Calculated properties

[DFT-r2SCAN] Ti₂NbSnN [Cmcm]: bulk modulus B = 157 GPa
[DFT-r2SCAN] GeTeO₅ [P2₁]: κL along the highest-κ direction at 300 K (r2SCAN, BTE) = 6.69 W/m-K
[r²SCAN+rVV10] Ag2InAlTe4 [I-4]: volume per atom = 32 Å3/atom
[DFT-r2SCAN] PbCuAsS3 [Pmn21]: heat of formation = -0.4 eV atom⁻¹
[DFT-r2SCAN] Mg2GaSbN4 [Pc]: dh = 0.8 pC/N, largest shear component of the piezoelectric tensor dij = 9.5 pC/N, maximum thickness-shear electromechanical coupling coefficient k² = 8.1 %
[optB86b-vdW] TiTe₅ [Cmcm]: heat of formation = -0.3 eV atom⁻¹
[Meep, on r²SCAN] BaMn3O6 [C2/m]: wire-grid extinction ratio (ER) at λ = 248 nm = 15.7 dB, transmittance of the wire-grid polariser at a wavelength of 248 nm = 52 %
[DFT-HSE06] Cu₂SiTe₂Se [Cmc2₁]: net magnetization = 0.0 μ_B/atom
[DFT-PBEsol] La₄SbTe₂ [I-42d]: net magnetization = 0.0 μ_B/atom
[Kwant, on bands from HSE06 with spin-orbit coupling] Sr₂SbH [P4/mmm], donors: 5, acceptors: 5, bias: 0.3, permittivity: 16.5 (remark: or less, for an indirect gap, without phonons, with a chosen permittivity of 16.5): peak tunnelling current density under forward bias = -6 log₁₀ of A/cm²
[r²SCAN, from the optical spectrum] Ba₂PtGa [R3m]: intraband plasma frequency = 2.93 eV
[BSE on r²SCAN] Ag₂HgSnSe₂S₂ [C2]: linear dichroism in S K-edge XAS = 0.18 Mb, BSE core-exciton binding energy of the first S K-edge peak = -0.9 eV
[r²SCAN+rVV10] zircon-type ScVO₄: heat of formation = -3.2 eV atom⁻¹
[DFT-r2SCAN] cubic perovskite SrSnO₃: heat of formation = -2.4 eV atom⁻¹
[an optimally tuned hybrid (PBE-based, with a spin-orbit correction)] ferroelectric LiNbO₃ [R3c]: excess of the minimum direct energy gap over Eg as predicted by the optimally tuned hybrid = 0.09 eV
[DFT-r2SCAN] LuBi₃O₆ [R-3] (remark: with a line 97% as strong at 186 cm⁻¹): position of the strongest Raman peak between 120 and 400 cm⁻¹ = 368 1/cm
[DFT-HSE06] K2Pt(CN)4 [Pccn]: net magnetization = 0.0 μ_B/atom
[r²SCANh] Ba3Er4O9 [R32]: volume per atom = 16 Å3/atom; vs experiment: Ba3Er4O9 (R3): volume = 16.76 Å³/atom (diffraction)
[r²SCAN, from the Fermi surface] Ta₂Au [Fmmm]: ⟨ωp⟩ = 5.81 eV
[derived from AMSET without the carriers' screening of phonons (r²SCAN's bands fitted to HSE06's, with spin-orbit coupling), and from the phonons' Boltzmann equation (r²SCAN+rVV10)] Y₇Cu₃Te₁₂ [P1]: peak n-type ZT at 900 K with the lattice thermal conductivity scaled from 300 K = 1.23
[r²SCAN+rVV10] Cu₂CdGeTe₂S₂ [C2]: heat of formation = -0.3 eV atom⁻¹
[DFT-r2SCAN] KLi2P [Pmmn], (001) surface: ionization energy = 1.9 eV
[DFT-r2SCAN] LiMn₃O₆ [C2/c]: modulus of rigidity = 68 GPa, Young's modulus (Y) = 172 GPa
[DFT-r2SCAN] Ir₂InB₂ [I4/mmm]: D_calc = 13.70 g/cm3, signed distance to the hull of all other phases (positive above) = 15 meV/atom, cohesive energy = 6.02 eV atom⁻¹, N(EF) = 0.35 per eV per atom